Computed values

A neutral vacant nickel site (VNi) (site 2 of 3) in Y2Ni4Ga3Si (space group P-4m2, no. 115) (30-atom cell) was studied in HSE06 hybrid DFT, where its DOS within ~0.4 eV of EF equals 0.434 states/eV per atom.

Within PET-MAD-S 1.6+D3(BJ) (machine-learned potential), Li2TeI6 (space group R-3, no. 148) is found to have an enthalpy of formation of -0.97 eV/atom.

BaIrAlO6 (space group P312) was studied in r²SCAN+D3(BJ), where its enthalpy of formation equals -1.94 eV/atom.

Within BEEF-vdW, the (100) surface of Rh3Al (space group I4/mmm) (5.7 Å film) is found to have a DOS within ~0.2 eV of EF of 1.187 states/eV per atom.

The neutral phosphorus self-interstitial (P_i) in GaAl5P3As3 (space group Pm, no. 6) (24-atom cell, from the pure elements) was studied in GGA-PBEsol, where its ΔEf equals 3.08 eV.

A substitutional fluorine impurity at the boron site (FB) in titanium monoboride (space group Pnma, no. 62) (1 in 16) was studied in PBEsol+DMFT, where its largest paramagnetic-state d-shell local moment at long times equals 0.136 μB and its largest unscreened (instantaneous) d-shell local moment equals 1.586 μB.

CsCoF3 (space group P63/mmc, no. 194) was studied in GGA-PBEsol, where its DOS within ~0.2 eV of EF equals 1.103 states/eV per atom, its spin polarization near the Fermi level equals -100 % and its largest local spin magnetic moment μ_spin equals 2.584 μB.

Ag4Sn (space group I4/m, no. 87) was studied in HSE06 hybrid DFT, where its K0 equals 82 GPa.

Within r²SCAN+D3(BJ)-ATM, the (010) surface of ordered In0.4Ga0.6As0.6Sb0.4 (space group Cm, no. 8) (8.5 Å film) is found to have a CBM depth below vacuum of 3.79 eV.

Within GGA-PBEsol, Y2MnSe4 (space group Fd-3m, no. 227) is found to have a calculated density of 4.891 g/cc, a mean nearest-neighbour (NN) spacing of 2.605 Å, a cell parameter a of 11.42 Å and a mean Se–neighbor distance (4 nearest neighbors) of 2.753 Å.

Within LAK, Bi substituting for Ti in Mg2TiO4 (space group P4122) (1 in 4) (remark: doubtful: it includes the strain energy of another functional's geometry) is found to have a substitutional energy of 8.62 eV.

A substitutional bromine impurity at the tellurium site (BrTe) (next to 1 Ti and 2 Zr) in ordered Hf0.25Zr0.5Ti0.25Te2 (space group P2/m, no. 10) (1 in 16) was studied in optB88-vdW, where its DOS within ~0.4 eV of EF equals 0.421 states/eV per atom.

Hf2Ti2CN3 (space group R3m) was studied in r2SCAN meta-GGA, where its DOS within ~0.4 eV of EF equals 0.319 states/eV per atom.

A substitutional nitrogen impurity at the oxygen site (NO) (site 6 of 12) in gamma-cupric molybdate (space group P-1, no. 2) (1 in 24) was studied in HSE06 hybrid DFT, where its calculated energy gap between occupied and unoccupied states equals 1.004 eV, its M_tot per cell equals 5 μB and its largest local spin magnetic moment μ_spin equals 0.774 μB.

SnSb2Te4 (space group R-3m, no. 166) was studied in revPBE0, where its calculated largest gap near EF equals 0.989 eV and its calculated energy gap between occupied and unoccupied states equals 0.989 eV.

Ag3AsO4 (space group R3c) was studied in HSEsol, where its calculated largest gap near EF equals 1.299 eV and its calculated energy gap between occupied and unoccupied states equals 1.299 eV. When Ag3AsO4 (P-43n) is measured, the band gap is 1.6 eV (powder).

Within AM05, the (010) surface of Na3Sr2CaSb2Bi (space group Amm2) (20.9 Å film) is found to have a calculated VBM–CBM gap of 0.55 eV.

The (11-20) surface of WTiSiC3 (space group P3m1, no. 156) (6.3 Å film) was studied in r2SCAN meta-GGA, where its electron work function equals 4.05 eV.

Within HSE06 hybrid DFT, Pb7S4Se3 (space group C2/m, no. 12) is found to have a calculated largest gap near EF of 0.806 eV and a calculated energy gap between occupied and unoccupied states of 0.806 eV.

The (110) surface of BaZrF6 (space group Cmme) (6.3 Å film) was studied in HSE06 hybrid DFT, where its ionisation energy equals 9.63 eV.

Ag2Al (space group P4/nmm, no. 129) was studied in GGA-PBEsol, where its volume equals 16.4 Å^3/atom.

Within HSE06 hybrid DFT, the (110) surface of Heusler HfPd2Sn (space group Fm-3m) (11.5 Å film) is found to have a calculated VBM–CBM gap of 0.00 eV.

A neutral vacant aluminum site (VAl) in RuCuAl4 (space group I4/mmm, no. 139) (24-atom cell, from the pure elements) was studied in r2SCAN meta-GGA, where its ΔEf equals 1.28 eV.

Within GGA-PBEsol, a neutral Se vacancy (site 3 of 3) in La6CuSe5 (space group C2/m) (36-atom cell) is found to have a DOS within ~0.4 eV of EF of 0.713 states/eV per atom.